ReO3-type uranium trioxide | r2SCAN | cell volume per atom: 17.7 Å³/atom [experiment: volume = 17.82 Å³/atom (diffraction)]
Sn₂Cs₃Br₇ [I4/mmm], start: r²SCAN | G0W0 from r2SCAN | smallest direct quasiparticle gap from G0W0 on top of r2SCAN: 2.03 eV | G₀W₀/r²SCAN gap difference Eg(direct) − Eg(fundamental): 0.00 eV
Ni₂La₂I [C2/m] | r2SCAN | crystallographic density Dx: 6.55 g/cm3 | formation energy ΔEcp relative to the most competing phases: -68 meV per atom | cohesive energy (E_coh): 4.47 eV per atom | DOS at EF: 0.53 per eV per atom
Zn₂PtNi [Pbcm], spin-unpolarized | r2SCAN+rVV10 | shear modulus μ: 45 GPa | Young's modulus E: 125 GPa